Simulation summary

N12 gives the lithium lanthanum tin oxide LiLaSn2O6 [R3, #146] a reciprocal of the direction-averaged inverse hole effective mass of 2.175 mₑ.
DFT (LDA) predicts that Nb2MoTaTi2C6 [C2, #5] (remark: doubtful: it includes the strain energy of another functional's geometry) has a formation energy per atom of -0.7 eV/atom.
PBE0 gives SnHgCuNaS4 [I-4, #82] (at the lattice parameters of AgCuHgSnS4) a theoretical bandgap energy of 2.1 eV.
PET-OMat-S (machine-learned potential) gives CrFeCoSn intermetallic [F-43m, #216] a lowest zone-center optical phonon frequency (negative if imaginary) of 197.2 cm^-1.
DFT-PBEsol predicts that Pt3Zn intermetallic [Fmmm, #69] has an atomic volume of 15 Å3/atom. Experimentally, Pt3Zn (Pm-3m) has a volume of 14.75 Å³/atom (diffraction).
DFT-HSE06 predicts that SnCd4GeO8 [C2/m, #12] ((010) in-plane biaxial strain of +1.5%) (remark: without LO-TO splitting) has a highest optical phonon frequency at Γ of 636 cm^-1.
DFT-r2SCAN gives the lead copper zinc oxide Pb2CuZnO4 [P4/mmm, #123] a lowest zone-center optical phonon frequency (negative if imaginary) of -91.17 cm^-1.
HSEsol predicts that Nb3Bi intermetallic [Pm-3n, #223] has a density of states within about 0.4 eV of the Fermi energy of 0.372 states/eV per atom.
r2SCAN+D3(BJ) gives CdI2-type VTe2 ((0001) biaxial strain, ε∥ = -4.5%, ε⊥ = 0) a lowest zone-center optical phonon frequency (negative if imaginary) of 95.78 cm^-1.
r2SCAN+SOC gives In3SbTe2 [Immm] (at 2 GPa) a density of states within about 0.2 eV of the Fermi energy of 0.268 states/eV per atom.
DFT-r2SCAN gives WRb2OCl5 [I4mm, #107] a density of states within about 0.2 eV of the Fermi energy of 0.447 states/eV per atom.
DFT-HSE06 gives Rb2KInI3Br [Pm] a theoretical bandgap energy of 3.7 eV.
r2SCAN+D3(BJ) gives Ga2SiSe [I-42d, #122] ((100) in-plane biaxial strain of +1%) a theoretical direct band gap of 1.368 eV.
GFN1-xTB (tight binding) predicts that SnSi4C5 [I-4, #82] has a reciprocal of the direction-averaged inverse hole effective mass of 0.778 mₑ.
DFT-PBEsol predicts that the strontium gallium tin silicide Sr3Ga2SnSi [Imm2, #44] has a lowest zone-center optical phonon frequency (negative if imaginary) of 57.23 cm^-1.
DFT-r2SCAN gives the calcium titanium nitride CaTiN2 [I-42d, #122] an εs of 17.
PET-OMAD-S (machine-learned potential) predicts that the calcium tungsten oxide Ca2WO5 [C2, #5] has an atomic volume of 15 Å3/atom.
OFR2 predicts that La2SbO2 [I4/mmm, #139] has an atomic volume of 22 Å3/atom.
DFT-PBEsol gives the barium magnesium cadmium germanide Ba2MgCd3Ge4 [C222, #21] an atomic volume of 24 Å3/atom.
DFT-PBEsol gives the magnesium yttrium niobium oxide Mg2YNbO6 [R3, #146] (at the lattice parameters of Mg2ScNbO6) a theoretical direct band gap of 3.880 eV.
DFT-HSE06 predicts that SnGe3Se2Te2 [Cm, #8] has a theoretical direct band gap of 0.800 eV and a reciprocal of the direction-averaged inverse hole effective mass of 0.207 mₑ.
optB86b-vdW predicts that V6Pd2CuAu [Amm2] (-1% uniaxial strain along [001]) has a density of states within about 0.2 eV of the Fermi energy of 0.876 states/eV per atom.
DFT-r2SCAN gives MoCu intermetallic [Pmma, #51] a D_calc of 9.732 g/cm3, an average distance from each atom to its closest neighbor of 2.600 Å, a cell length a of 4.361 Å, a unit-cell edge length b of 2.626 Å, a cell length c of 4.753 Å and an avg. NN distance at the Cu site (12 neighbors) of 2.678 Å.
WC gives the cesium gold bromide Cs3AuBr2 [I4/mmm, #139] a reciprocal of the direction-averaged inverse hole effective mass of 0.975 mₑ.
DFT-r2SCAN predicts that V3Ru intermetallic [Cmcm, #63] has a theoretical bandgap energy of 0.0 eV.
PET-OMat-S (machine-learned potential) gives the lanthanum manganese cobalt phosphide LaMnCoP2 [I-4m2, #119] an atomic volume of 16 Å3/atom.
SCAN0 predicts that CsInBiH [P3m1] (remark: doubtful) has a theoretical bandgap energy of 1.1 eV.
DFT-r2SCAN gives Zr2VB4 [Immm] a D_calc of 5.946 g/cm3, an average distance from each atom to its closest neighbor of 2.039 Å, a cell length a of 3.122 Å, a unit-cell edge length b of 3.353 Å, a cell length c of 14.76 Å and an avg. NN distance at the Zr site (7 neighbors) of 2.546 Å.
PBEsol+D3(BJ) gives the cesium cadmium arsenide CsCdAs [P4/nmm, #129] (remark: doubtful: the gap is so narrow that the bands may be crossed or inverted) a theoretical bandgap energy of 0.1 eV.
DFT-r2SCAN gives Au2Mg2Sr2Si3Ge [C2, #5] a density of states within about 0.2 eV of the Fermi energy of 0.236 states/eV per atom.
PBEsol+DMFT predicts that MoTaSe2Te2 [P3m1, #156] has a theoretical bandgap energy of 0.0 eV.
DFT-HSE06 predicts that the tantalum niobium nitride Ta2NbN3 [Ima2, #46] has a density of states within about 0.4 eV of the Fermi energy of 0.084 states/eV per atom.